{"formula": "ordered In₀.₇₅Ga₀.₂₅As", "sg": "Amm2, no. 38", "xc": "PET-MAD-S 1.6 (machine-learned potential)", "formation energy per atom [eV atom⁻¹]": -0.30}
{"formula": "ordered Sc₀.₄Al₀.₆N", "sg": "Imm2, no. 44", "case": "carbon substituting for nitrogen (C(N)) (next to 4 Al), site fraction 1/25", "xc": "HSE06 hybrid DFT", "remark": "doubtful: it includes the strain energy of another functional's geometry", "substitution energy E_sub [eV]": 4.72}
{"formula": "SrRuIrO6", "sg": "P312", "case": "neutral F interstitial, 27-atom cell", "xc": "optB86b-vdW", "remark": "doubtful: the moment doesn't fit the electron count, so bands are partly filled on this k-mesh", "total spin magnetic moment of the cell [Bohr magnetons]": 2.315, "largest on-site spin moment [Bohr magnetons]": 0.635}
{"formula": "Pd12In3Sn", "sg": "P4/mmm", "case": "Ga substituting for In (site 1 of 2), 1 in 6", "xc": "PET-MAD-S 1.6 (machine-learned potential)", "substitution energy E_sub [eV]": 0.14}
{"formula": "MoW₄TaN₆", "sg": "P6̄m2, no. 187", "case": "neutral carbon interstitial (Cᵢ), 48-atom simulation cell", "xc": "r2SCAN meta-GGA", "density of states within about 0.4 eV of the Fermi energy [states/eV per atom]": 0.378}
{"formula": "FeMn", "sg": "P3̄m1, no. 164", "xc": "PBEsol+SOC", "density of states within about 0.4 eV of the Fermi energy [states/eV per atom]": 1.163, "ΔH_mix from the P6/mmm end members Fe and Mn [meV per atom]": -41.91}
{"formula": "BiTi₄Sb₃", "sg": "R3, no. 146", "xc": "PET-MAD-S 1.6 (machine-learned potential)", "arithmetic mean of the Voigt and Reuss shear moduli [GPa]": 49.51, "modulus of elasticity (Hill average) [GPa]": 126.0, "Γ-point frequency of the computational cell's topmost phonon branch [cm^-1]": 237.7, "formation energy referenced to the P213 phases of TiBi and TiSb [meV per atom]": 9.060, "Poisson's ratio (Hill)": 0.272, "longitudinal acoustic velocity (polycrystalline average) [km/s]": 4.494}
{"formula": "Ag₂MgGeTe₄", "sg": "I4̄2m, no. 121", "case": "(100) surface plane, film thickness 12.7 Å", "xc": "DFT (PBEsol)", "ionization energy [eV]": 5.46}
{"formula": "In₂Sc₆N", "sg": "Fm3̄m, no. 225", "case": "(111) surface plane, film thickness 10.3 Å", "xc": "PET-MAD-S 1.6 (machine-learned potential)", "surface energy [J/m²]": 1.31}
{"formula": "R-Nb₂O₅", "xc": "MACE-MPA-0 (machine-learned potential)", "volume per atom [Å3/atom]": 14.7, "experimental value": "volume 14.64 Å³/atom (diffraction)"}
{"formula": "InLa₈Mg₂", "sg": "C2/m, no. 12", "case": "(001) surface plane, film thickness 7.6 Å", "xc": "DFT (PBEsol)", "surface energy [J/m²]": 0.93}
{"formula": "TaAlCaO₅", "sg": "C2/c, no. 15", "case": "cadmium substituting for aluminum (Cd(Al)), site fraction 1/4", "xc": "r2SCAN meta-GGA", "total spin magnetic moment of the cell [Bohr magnetons]": 1, "largest on-site spin moment [Bohr magnetons]": 0.254}
{"formula": "AgTi₂", "sg": "I4/mmm, no. 139", "case": "lead substituting for silver (Pb(Ag)), site fraction 1/9", "xc": "optPBE-vdW", "density of states within about 0.4 eV of the Fermi energy [states/eV per atom]": 0.908}
{"formula": "delafossite CoPdO₂", "sg": "R3̄m, no. 166", "case": "(112̄0) surface plane, film thickness 5.6 Å", "xc": "DFT (PBEsol)", "average nearest-neighbor distance [Å]": 1.871, "distance between the top and bottom atomic planes of the slab [Å]": 4.228, "shortest interatomic distance [Å]": 1.804}
{"formula": "TaSe₃", "sg": "P2₁/m, no. 11", "case": "free-standing 2D crystal, 1 monolayer", "xc": "rev-vdW-DF2", "density of states within about 0.2 eV of the Fermi energy [states/eV per atom]": 0.123}
{"formula": "BiIn3Te6", "sg": "P21/m", "xc": "r2SCAN meta-GGA", "remark": "doubtful: the gap is so narrow that the bands may be crossed or inverted", "computed minimum direct energy gap [eV]": 0.492}
{"formula": "Zn₃Zr₃N", "sg": "Fd3̄m, no. 227", "case": "vanadium substituting for zirconium, site fraction 1/12", "xc": "r2SCAN-L", "density of states within about 0.4 eV of the Fermi energy [states/eV per atom]": 0.646}
{"formula": "ordered Ge₀.₂Si₀.₈O₂", "sg": "Cm, no. 8", "case": "sulfur substituting for oxygen (S(O)) (site 3 of 7), site fraction 1/20", "xc": "r2SCAN+D3(BJ)", "computed largest eigenvalue gap in the neighborhood of the Fermi level [eV]": 4.778, "computed energy gap between occupied and unoccupied states [eV]": 4.778}
{"formula": "Mg3Y3RhCuZn", "sg": "P3", "case": "neutral Y vacancy, 27-atom cell", "xc": "r2SCAN+SOC", "density of states within about 0.4 eV of the Fermi energy [states/eV per atom]": 0.703}
{"formula": "K5PdO2I", "sg": "P4/mmm", "case": "Sr substituting for K (14-fold site), 1 in 20", "xc": "MACE-MPA-0 (machine-learned potential)", "substitution energy E_sub [eV]": -0.66}
{"formula": "MgFeAlO4", "sg": "Imma", "xc": "r2SCAN meta-GGA", "lattice constant a [Å]": 5.764, "cell length b [Å]": 5.809, "c-axis lattice parameter [Å]": 8.231}
{"formula": "chalcostibite CuSbS2", "sg": "Pnma", "case": "Au substituting for Cu, 1 in 8", "xc": "PET-OMat-S (machine-learned potential)", "substitution energy E_sub [eV]": 0.91}
{"formula": "CuBSSe", "sg": "Cc", "case": "As substituting for S, 1 in 10", "xc": "r2SCAN meta-GGA", "lattice constant a [Å]": 7.291, "cell length b [Å]": 7.296, "c-axis lattice parameter [Å]": 5.881, "mean distance between the dopant and its 2 nearest neighbours [Å]": 2.048, "atomic volume change ΔΩ/Ω0 [%]": 0.909}
{"formula": "AlB2-type ZrB₂", "sg": "P6/mmm, no. 191", "case": "tungsten substituting for zirconium (W(Zr)), site fraction 1/8", "xc": "rev-vdW-DF2", "density of states within about 0.4 eV of the Fermi energy [states/eV per atom]": 0.179}
{"formula": "CrNiP", "sg": "Pnma", "case": "(001) surface, 6.7 Å film", "xc": "optPBE-vdW", "remark": "not the ground state; doubtful: it includes the strain energy of another functional's geometry", "surface energy [J/m²]": 1.81}
{"formula": "CuHf₄Si", "sg": "P4/mcc, no. 124", "case": "niobium substituting for hafnium (Nb(Hf)), site fraction 1/16", "xc": "DFT-LDA", "remark": "doubtful: it includes the strain energy of another functional's geometry", "substitution energy E_sub [eV]": 0.11}
{"formula": "Nb₃Si₅C₈", "sg": "P3m1, no. 156", "xc": "r2SCAN meta-GGA", "lattice constant a [Å]": 3.182, "c-axis lattice parameter [Å]": 21.60}
{"formula": "Ga7P6Sb", "sg": "R3m", "case": "neutral Sb-on-Ga antisite (site 4 of 7), 42-atom cell", "xc": "HSE06 hybrid DFT", "remark": "doubtful", "computed largest eigenvalue gap in the neighborhood of the Fermi level [eV]": 0.435}
{"formula": "Sn₂Cu₃Pd₂Co", "sg": "Pmmm, no. 47", "xc": "PET-OMat-S (machine-learned potential)", "formation energy referenced to the Pmmm phases of Co₃Cu₃Sn₂ and Pd₃Cu₃Sn₂ [meV per atom]": 29.02}
{"formula": "BiVO4", "sg": "Pbcn", "case": "(010) surface, 17.8 Å film", "xc": "DFT (PBEsol)", "CBM depth below vacuum [eV]": 4.94}
{"formula": "Nb₂B₃", "sg": "Cmcm, no. 63", "case": "zirconium substituting for niobium (Zr(Nb)) (7-fold site), 12.5% Zr doping", "xc": "HSEsol+SOC", "density of states within about 0.4 eV of the Fermi energy [states/eV per atom]": 0.239}
{"formula": "ZrHfCSi", "sg": "P4/mmm, no. 123", "case": "(110) surface plane, film thickness 10.0 Å", "xc": "HSE06 hybrid DFT", "remark": "doubtful", "WF [eV]": 4.64}